{"formula": "(001) β-tin difluoride surface", "sg": "P212121", "case": "8.2 Å thick film", "xc": "HSE06@PBE", "remark": "doubtful: the cells may differ in a second way, such as a distortion that only some of them made, so their differences needn't come from the stated change", "E_vac − E_CBM [eV]": 1.9}
{"formula": "(11-20) Zn4SSe3 surface", "sg": "R3m", "case": "3.9 Å thick film", "xc": "DFT-PBEsol", "theoretical minimum direct band gap [eV]": 2.538}
{"formula": "Si2CGe", "sg": "Pmn21", "xc": "DFT-PBE", "formation enthalpy [eV/atom]": 0.3}
{"formula": "InTe", "sg": "P63/mmc", "case": "neutral Te-on-In antisite, 32-atom cell", "xc": "PBE+D3(BJ)", "mean outward NN displacement Δr around the defect [angstrom]": 0.323, "largest displacement magnitude among host-lattice atoms [angstrom]": 1.742}
{"formula": "In2GaAlP4", "sg": "Cm", "xc": "DFT-PBEsol", "Voigt–Reuss–Hill shear modulus [GPa]": 39.49, "VRH Young's modulus [GPa]": 100.9, "ν_VRH": 0.278, "HV (empirical estimate) [GPa]": 5.963, "polycrystalline longitudinal elastic wave velocity vl [km/s]": 5.579, "shear sound speed (polycrystalline) [km/s]": 3.095}
{"formula": "FeNiTe2", "sg": "P-3m1", "xc": "DFT-PBEsol", "V/N [Å^3/atom]": 17}
{"formula": "In5GaSe6", "sg": "Cm", "case": "free-standing 2D crystal, 2 layers thick", "xc": "PBE+D3(BJ)", "cleavage energy [J/m²]": 0.3}
{"formula": "ScAl2InN4", "sg": "Pmmm", "xc": "MACE-MPA-0+D3(BJ) (machine-learned potential)", "formation enthalpy [eV/atom]": -1.0}
{"formula": "(110) β-LiPb surface", "sg": "Pm-3m", "case": "12.4 Å thick film", "xc": "DFT-r2SCAN", "workfunction [eV]": 3.7}
{"formula": "Mg3ZnSi4N8", "sg": "P1", "xc": "DFT-PBEsol", "formation enthalpy [eV/atom]": -1.2}
{"formula": "trisilver arsenate", "sg": "P-43n", "case": "substitutional Sn on the As site (SnAs), 1 of 4 replaced", "xc": "DFT-PBE", "remark": "doubtful", "near-Fermi-level density of states (DOS, window half-width ≈ 0.4 eV) [states/eV per atom]": 0.235}
{"formula": "Pd", "sg": "Fm-3m", "measured": "volume 14.75 Å³/atom (diffraction)", "xc": "DFT-r2SCAN", "V/N [Å^3/atom]": 15}